Computed values

[HSE06] Cd2 Cl1 P3 [C2/c]: calculated lowest direct bandgap = 2.37 eV
[r2SCAN+rVV10 fit to orders] Ni(NH3)2Cl2 [Cm], transition: Néel: molecular-field Néel point (fit to ordered spin states) = 381 K, θCW (fit to energies of magnetic configurations) = -388 K, magnon bandwidth from energy mapping = 99 meV, magnon speed from a fit to the energies of magnetic configurations = 64.1 km/s
[r²SCAN] Ag1 Cd1 [P31m]: net spin moment = 0.00 μB/atom
[r²SCAN] PbCO3 [R3m]: volume per atom = 13.2 Å^3/atom [expt.: PbCO3 (Pnma): volume 13.50 Å³/atom (diffraction)]
[r2SCAN+U] calcite-type VBO3 [R-3c]: E_f = -2.64 eV/atom
[r²SCAN] Br2 Cs1 F1 Fe1 [I4/mmm]: E_f = -1.73 eV/atom
[an optimally tuned hybrid (PBE-based)] demicheleite-(I) (BiSI) [Pnma]: tuned fraction of short-range exact exchange = 33.9 %, quadratic spread of the Wannier function used to tune the functional = 3.06 Å²
[PBE] α-MnS [Fm-3m]: net spin moment = 0.00 μB/atom
[r²SCAN] Au1 H1 P1 [C2/c]: net spin moment = 0.00 μB/atom
[r2SCANh] ThNH [Pnma]: calculated lowest direct bandgap = 3.49 eV, crystal density = 9.15 g/cc, energy above the convex hull of competing phases = 16 meV/atom
[PBE] Eu1 P1 Se3 [P21/c]: maximum magnetic moment on an individual atom = 6.83 μB, saturation magnetisation μ_0M_s = 0.61 T, magnetic energy difference ΔE = E_other − EFM (lowest-energy other order) = 0.0 meV per magnetic atom
[r²SCAN] As1 Na1 O5 Si1 [C2/c]: crystal density = 4.19 g/cc, energy above the convex hull of competing phases = 81 meV/atom, E_coh per atom = 4.93 eV/atom